Simulation summary

rev-vdW-DF2 predicts that Na₃Hg₂In₃Te₈ (space group P4̄, tetragonal) (pressure: 1.5 GPa) has a V/N of 36.4 Å³/atom.
r2SCAN+D4 predicts that BeZnCd₂Se₄ (space group P4̄2m, tetragonal) has a V/N of 23.7 Å³/atom.
PBEsol gives ordered Ta₅Mo₀.₅W₀.₅ (space group P1̄, triclinic) a V/N of 17.2 Å³/atom.
r2SCAN+D3(BJ)-ATM gives LaBi₂O₄Br (space group P4/mmm, tetragonal) (ε_[100] = -0.8%, uniaxial) a V/N of 18.3 Å³/atom.
HSE06 gives TiAl (space group Pnma, orthorhombic) a V/N of 15.9 Å³/atom.
PET-OMAD-S+D3(BJ) (machine-learned potential) predicts that Na₂YBiTe₄ (space group P2/m, monoclinic) (-1% biaxial strain parallel to (100)) has a V/N of 29.1 Å³/atom.
HSE06 gives SrCaY₂Au₄Zn₄ (space group C2/m, monoclinic) (-2.4% biaxial strain parallel to (001)) a V/N of 22.2 Å³/atom.
HSE06 predicts that Sr₃PdAs₄ (space group Immm, orthorhombic) (+1.2% biaxial strain parallel to (001)) has a V/N of 27.7 Å³/atom.
HSE06+D3 gives ScI₃ (space group R3̄, rhombohedral) a V/N of 40.1 Å³/atom.
PBEsol predicts that Ag₂Rh₅ (space group I4/mmm, tetragonal) has a V/N of 14.4 Å³/atom.
r2SCAN+rVV10 predicts that orthorhombic CaTiO3 (space group Pnma) has a V/N of 11.1 Å³/atom. As measured, CaTiO3 (Pnma) has a volume of 11.18 Å³/atom (diffraction).
AM05 predicts that C49 TiSi₂ (space group Cmcm, orthorhombic) (+2% biaxial strain parallel to (100)) has a V/N of 14.2 Å³/atom. Experiment gives unstrained TiSi2 (Fddd) a volume of 14.14 Å³/atom (diffraction).